First-principles data

| crystal | space group | system | functional | remark | result | measured |
|---|---|---|---|---|---|---|
| FeCoAl2 | Fm-3m | P = 5 GPa | EAM (force field) | without LO-TO splitting | maximum zone-center phonon frequency (no LO-TO splitting) 309 1/cm | - |
| BaB2SiTe6 | P1 | in the unit cell of BaB2SiSe6 | DFT-r2SCAN | - | lowest zone-centre optic mode frequency (negative when imaginary) 64.01 1/cm | - |
| TaCr2 | Fd-3m | - | DFT (LDA) | - | cell volume per atom 13.1 Å^3/atom | TaCr2 (P63/mmc): volume = 14.11 Å³/atom (diffraction) |
| BaMgAsH | P4/nmm | - | DFT-r2SCAN | - | incompressibility 40 GPa | - |
| Ca2N2S | C2/c | under uniaxial strain of +0.8% in the [010] direction | DFT-PBEsol | - | lowest zone-centre optic mode frequency (negative when imaginary) 92.45 1/cm | - |
| CdZn3GeO6 | R3m | in the unit cell of CdZn3SnO6 | DFT-PBEsol | without LO-TO splitting | maximum zone-center phonon frequency (no LO-TO splitting) 530 1/cm | - |
| HfV2Si6 | C222 | - | DFT-HSE06 | - | cell volume per atom 13.6 Å^3/atom | - |
| PdPtSn2S8 | P-1 | - | r2SCAN+D3(BJ) | - | unit cell dimension a 5.936 Å; unit-cell parameter b 7.172 Å; c-axis lattice parameter 7.173 Å; volumetric mass density 5.320 g cm⁻³; nearest-neighbor distance averaged over all atoms 2.421 Å; shortest center-to-vertex distance in the S coordination polyhedron 2.389 Å | - |
| C15 LaIr2 | - | - | optPBE-vdW | without LO-TO splitting | maximum zone-center phonon frequency (no LO-TO splitting) 187 1/cm | - |
| Te2O3F2 | P-1 | - | HSE06+D3(BJ) | - | theoretical minimum direct band gap 4.891 eV | - |
| Mg2ScTaO6 | R3 | +1.5% (0001) biaxial strain | DFT-PBEsol | - | energy relative to the unstrained structure 5.236 meV per atom; average in-plane stress (σxx + σyy)/2 (tensile > 0) 5.034 GPa | - |
| Rb2YScS4 | P-3m1 | - | DFT-HSE06 | - | theoretical bandgap 3.07 eV | - |
| Cu6ZnGa | P-6m2 | - | r2SCAN+SOC | - | cell volume per atom 12.0 Å^3/atom | - |
| HgGa4As4S | R3m | - | DFT-PBEsol | - | elastic stiffness c33 139.8 GPa; elastic stiffness c44 32.74 GPa; Hill-averaged Poisson ratio 0.267; polycrystalline P-wave velocity 4.476 km s⁻¹; transverse sound velocity vt of the polycrystalline aggregate 2.524 km s⁻¹; elastic Debye temperature θD 293.4 K | - |
| AgCuF6 | R-3 | +2.4% (11-20) biaxial strain, out-of-plane dimension fixed | DFT-r2SCAN | - | lowest zone-centre optic mode frequency (negative when imaginary) 112.0 1/cm | - |
| Ti2Pt3 | C2/m | - | DFT-r2SCAN | - | E_form -0.98 eV atom⁻¹ | - |
| HfZrCu2 | P4mm | - | DFT-HSE06 | - | lowest zone-centre optic mode frequency (negative when imaginary) 126.5 1/cm | - |
| SnGe6Si | P3m1 | - | PET-MAD-S 1.6 (machine-learned potential) | - | E_form 0.06 eV atom⁻¹ | - |
| Ti2B | R3m | - | MACE-MPA-0 (machine-learned potential) | - | cell volume per atom 13.4 Å^3/atom | - |
| La2ScAg3 | P4/mmm | in the unit cell of Ca2ScAg3 | HSEsol | - | near-Fermi-level density of states (DOS, window half-width ≈ 0.2 eV) 0.672 states/eV per atom | - |
| Sn2NbS3Se3 | P3m1 | P = 2 GPa | rVV10 | - | cell volume per atom 22.8 Å^3/atom | - |
| Rh4Zn3Al | I4/mmm | - | DFT-PBEsol | - | E_form -0.59 eV atom⁻¹ | - |
| Zn6S5Te | P3m1 | - | PBEsol+U | - | cell volume per atom 20.7 Å^3/atom | - |
| Ga3AlP4 | I-42m | - | DFT-HSE06 | - | theoretical bandgap 2.29 eV | - |
| AgPbBr3 | Pm | +2.4% biaxial strain in the (001) plane, other dimensions held | DFT-r2SCAN | without LO-TO splitting | maximum zone-center phonon frequency (no LO-TO splitting) 145 1/cm | - |
| MoAu2Ag | P4/mmm | - | MACE-MPA-0 (machine-learned potential) | - | lowest zone-centre optic mode frequency (negative when imaginary) 67.68 1/cm | - |
| MnZnSn2O6 | R3 | - | rigid-ion Morse (force field) | - | GH 61.52 GPa; Young's modulus (Voigt–Reuss–Hill average) 160.8 GPa; elastic stiffness c11 275.4 GPa; elastic stiffness c12 110.8 GPa; elastic stiffness c13 75.41 GPa; elastic stiffness c33 201.7 GPa | - |
| TiSn3S3Se5 | P3m1 | - | rVV10 | doubtful: the gap is so narrow that the bands may be inverted | hole eff. mass (directional harmonic avg.) 0.881 m_e | - |
| NbN | I41md | -2.4% (001) biaxial strain | DFT-r2SCAN | - | energy relative to the unstrained structure 34.08 meV per atom; average in-plane stress (σxx + σyy)/2 (tensile > 0) -21.46 GPa | - |
| YTeH | P-6m2 | under uniaxial strain of -2.4% in the [0001] direction | DFT-r2SCAN | - | energy relative to the unstrained structure 5.002 meV per atom; axial stress under uniaxial loading (tensile positive) -3.341 GPa | - |
| WPt4Al3 | P4/mmm | - | EAM (force field) | doubtful: it relaxed to a cell whose proportions differ from the given one's by over 8% | cell volume per atom 15.4 Å^3/atom | - |
| BeAt2 | C2/c | - | r2SCAN+rVV10 | - | theoretical bandgap 3.61 eV | - |